{"compound": "stannite Cu2HgGeS4", "system": "substitutional phosphorus impurity at the germanium site, 1 out of 4", "method": "r2SCAN", "energy of substitution [eV]": 1.62}
{"compound": "BaSrPt2Pb6", "space_group": "#38", "method": "LDA", "remark": "doubtful: it includes the strain energy of another functional's geometry", "enthalpy of formation [eV per atom]": -0.44}
{"compound": "Co7Al", "space_group": "#225", "system": "neutral aluminum antisite on the cobalt site (next to 12 Co), 32-atom cell, Al-rich growth conditions", "method": "PET-OMat-S (machine-learned potential)", "E_f [eV]": -1.12}
{"compound": "CsRb4F5", "space_group": "C2/m", "system": "neutral Cs-on-Rb antisite (site 2 of 2), 30-atom cell, from the pure elements", "method": "r2SCAN+D3(BJ)", "E_f [eV]": 0.08}
{"compound": "Lu2Si2O7", "space_group": "#92", "system": "neutral silicon vacancy, periodic cell with 44 atoms", "observed": "undoped Lu2Si2O7 (C2/m): optical gap = 7.15 eV (10 K, exciton peak in synchrotron VUV luminescence excitation)", "method": "HSE06", "calculated widest band gap in the vicinity of the Fermi level [eV]": 3.099, "calculated E_LUMO − E_HOMO [eV]": 3.099, "total spin magnetic moment of the cell [μ_B]": 2, "maximum atom-resolved spin moment [μ_B]": 0.781}
{"compound": "zircon LuVO4", "system": "substitutional zinc impurity at the vanadium site, 1 out of 6", "method": "r2SCAN", "energy of substitution [eV]": 10.82}
{"compound": "In3Al5N6P2", "space_group": "#156", "system": "substitutional magnesium impurity at the aluminum site (site 2 of 5), 1 out of 15", "method": "r2SCAN", "density of states within about 0.4 eV of the Fermi energy [states/eV per atom]": 0.072}
{"compound": "Mg3RuRh2Sn3", "space_group": "#189", "method": "PBEsol", "frequency of the lowest Γ-point optical mode (negative values denote imaginary frequencies) [cm⁻¹]": 93.60}
{"compound": "Ru4NiAl5", "space_group": "#123", "system": "substitutional copper impurity at the nickel site, 1 out of 4", "method": "r2SCAN", "energy of substitution [eV]": 0.59}
{"compound": "In3GaAl4SbAs7", "space_group": "#6", "method": "HSE06", "calculated band gap [eV]": 0.71}
{"compound": "Rb2KV3Cl18", "space_group": "#44", "method": "PBEsol", "remark": "doubtful", "harmonic mean of the directional hole effective masses [m_0]": 1.623}
{"compound": "LiEuPSe4", "space_group": "#40", "system": "neutral lithium antisite on the phosphorus site, 28-atom supercell, elemental reference states", "method": "HSE06", "remark": "doubtful: it includes the strain energy of another functional's geometry", "E_f [eV]": 1.11}
{"compound": "ScBi2SeS3Cl", "space_group": "#8", "method": "PET-OMat-S (machine-learned potential)", "remark": "doubtful: it relaxed to a cell whose proportions differ from the given one's by over 8%", "bulk modulus B_0 [GPa]": 30}
{"compound": "Ni5Al", "space_group": "#189", "method": "r2SCAN+rVV10", "density of states within about 0.2 eV of the Fermi energy [states/eV per atom]": 1.088, "spin polarization P close to the Fermi level [%]": -58.18, "maximum atom-resolved spin moment [μ_B]": 0.518}
{"compound": "BaZn2GeSi", "space_group": "I4mm", "system": "neutral Si-on-Zn antisite, 25-atom cell, from the pure elements", "method": "r2SCAN", "E_f [eV]": 1.18}
{"compound": "CoMn2TiO6", "space_group": "#146", "system": "substitutional tin impurity at the manganese site (site 1 of 2), 1 out of 8", "method": "r2SCAN", "remark": "doubtful: two programs disagree under PBEsol", "energy of substitution [eV]": 1.35}
{"compound": "CsCl-type RuSi", "space_group": "#221", "system": "substitutional sodium impurity at the silicon site, 1 out of 16", "method": "r2SCAN+D3(BJ)-ATM", "remark": "doubtful", "density of states within about 0.4 eV of the Fermi energy [states/eV per atom]": 0.201}
{"compound": "In2GaAlAs4", "space_group": "#160", "system": "neutral arsenic vacancy (next to 3 Al and 1 Ga), periodic cell with 32 atoms", "method": "PBEsol+D3", "calculated E_LUMO − E_HOMO [eV]": 0.000}
{"compound": "SrAgIn2Sn", "space_group": "I4mm", "system": "(100) surface, 9.2 Å film", "method": "r2SCAN", "E_surf [J m⁻²]": 0.66}
{"compound": "SnZnSe2", "space_group": "Pmmn", "method": "HSE06", "calculated widest band gap in the vicinity of the Fermi level [eV]": 0.520, "calculated E_LUMO − E_HOMO [eV]": 0.520}
{"compound": "Co2Pt", "space_group": "#139", "system": "(110) surface, slab thickness = 9.3 Å", "method": "HISS", "remark": "doubtful: the cells may be in different spin or electronic states, so their differences needn't come from the stated change", "workfunction [eV]": 4.59}
{"compound": "CaFe2Si2", "space_group": "#139", "system": "substitutional germanium impurity at the silicon site, 1 out of 10", "method": "r2SCAN+rVV10", "density of states within about 0.4 eV of the Fermi energy [states/eV per atom]": 0.504, "spin polarization P close to the Fermi level [%]": 13.96, "total spin magnetic moment of the cell [μ_B]": 20.13, "maximum atom-resolved spin moment [μ_B]": 2.306}
{"compound": "NaNiO2", "space_group": "#59", "system": "(100) surface, slab thickness = 7.0 Å", "method": "HSE06", "remark": "doubtful", "electron affinity (EA) [eV]": 3.42}
{"compound": "Mn3Pt", "space_group": "#221", "system": "(111) surface, slab thickness = 8.3 Å", "method": "PBEsol", "remark": "doubtful", "density of states within about 0.2 eV of the Fermi energy [states/eV per atom]": 1.173, "spin polarization P close to the Fermi level [%]": -15.45, "maximum atom-resolved spin moment [μ_B]": 1.728}